DFT results

Calculations on orthorhombic Hg1 Se4 Te1 Zn4 in Imm2 with SevenNet-l3i5 (machine-learned potential) yield a K0 of 51 GPa.
With PET-OMat-S+D3(BJ) (machine-learned potential), we obtain for monoclinic Al1 As3 Ga1 In4 P3 in Cm a K0 of 63 GPa.
Calculations on orthorhombic intermetallic Fe3Co4Ni in Amm2 with PET-OMat-S (machine-learned potential) yield a K0 of 61 GPa.
Calculations on tetragonal Sc2AlN3 (scandium aluminum nitride) in I4/mmm with PET-OMat-S+D3(BJ) (machine-learned potential) yield a K0 of 216 GPa.
Calculations on KTlTiF6 in P3m1 with DFT-PBE yield a K0 of 25 GPa.
Calculations on orthorhombic InAlO3 (indium aluminum oxide) in Imma with SevenNet-0 (machine-learned potential) yield a K0 of 177 GPa.
Calculations on HgZn2Te3 in P3m1 with DFT-PBEsol yield a K0 of 47 GPa.
With Stillinger-Weber (force field), we obtain for orthorhombic Cd2 S1 Se3 Zn2 in Fmm2 a K0 of 65 GPa.
With PBE+D3(BJ), we obtain for Ruddlesden–Popper Cs2CdCl4 in I4/mmm a K0 of 22 GPa.
Calculations on orthorhombic InGa2Sb3 (indium gallium antimonide) in Imm2 with DFT-PBE yield a K0 of 42 GPa.
Calculations on rhombohedral Li2TaNbO6 (lithium tantalum niobium oxide) in R3 with DFT-PBEsol yield a K0 of 89 GPa.
With SevenNet-0 (machine-learned potential), we obtain for monoclinic intermetallic TaW6 in C2/m a K0 of 286 GPa.
Calculations on trigonal Ga1 In1 S1 Se1 in P-3m1 with PBE+D3(BJ) yield a K0 of 31 GPa.
With MACE-MPA-0 (machine-learned potential), we obtain for rhombohedral CdSnS3 (cadmium tin sulfide) in R-3 a K0 of 62 GPa.
With DFT-PBEsol, we obtain for rock-salt calcium telluride a K0 of 41 GPa. As measured, CaTe (Fm-3m) has a bulk modulus of 41.8 GPa (high-pressure X-ray diffraction).
With DFT-PBEsol, we obtain for cubic ordered K0.75Rb0.25H in Pm-3m a K0 of 14 GPa.